Computed values

Task: estimate the r2SCAN result for Mg1 Si3 Y1 [No. 63].
Answer: width of the hyperbolic region 0.00 eV and average interband ε₂ between 800 and 2500 nm 45

Q: What does r²SCAN+SOC give for Bi4 Ge1 Te7 [No. 164]?
A: The r2SCAN band gap with spin-orbit coupling is 0.00 eV.
Experiment gives Bi4 Ge1 Te7 (P-3m1) a band gap of 0.21 eV (powder, temperature dependence of resistivity in the intrinsic region).